First-principles data

| formula | space group | case | functional | remark | highest zone-center phonon frequency [cm⁻¹] | observed |
|---|---|---|---|---|---|---|
| Ba3SrAg4Se6 | Cm | - | PET-OMAD-S (machine-learned potential) | without LO-TO splitting | 171 | - |
| Ga₂InAu | P4/mmm, tetragonal | - | vdW-DF2 | doubtful: it relaxed to a cell whose proportions differ from the given one's by over 8%; without LO-TO splitting | 96 | - |
| CdNa₂SiSe₂Te₂ | C2, monoclinic | - | DFT (r2SCAN) | without LO-TO splitting | 435 | - |
| ZnGa₂GeO₆ | R3, rhombohedral | - | hybrid DFT (HSE06) | without LO-TO splitting | 714 | - |
| NbAs | I4₁md, tetragonal | +1.2% biaxial strain in the (100) plane | PET-MAD-S 1.6 (machine-learned potential) | without LO-TO splitting | 266 | unstrained NbAs (non-centrosymmetric body-centred tetragonal (NbAs type), I41md): highest zone-centre phonon = 268.2 cm⁻¹ (single crystal, 300 K, polarized micro-Raman) |
| HgCd₃S₂Te₂ | P3m1, trigonal | - | PET-OMat-S (machine-learned potential) | without LO-TO splitting | 256 | - |
| antifluorite Li₂Te | - | -1.5% biaxial strain in the (001) plane, other dimensions held | SevenNet-0 (machine-learned potential) | without LO-TO splitting | 248 | - |
| AuMnF₆ | R-3, rhombohedral | - | DFT (r2SCAN) | doubtful: the cells may be in different spin or electronic states, so their differences needn't come from the stated change; without LO-TO splitting | 557 | - |
| Zn₅In | P4/mmm, tetragonal | - | PET-OMAD-S (machine-learned potential) | without LO-TO splitting | 171 | - |
| AuIn2 | Fm-3m | - | PBEsol+D3 | without LO-TO splitting | 130 | - |
| HfPbSe3Te | P3m1 | +1.6% biaxial strain in the (0001) plane | r2SCAN+D3(BJ) | without LO-TO splitting | 197 | - |
| Bi₂Sc₆SbS₃ | C2/m, monoclinic | -0.8% uniaxial strain along [010] | DFT (PBEsol) | without LO-TO splitting | 316 | - |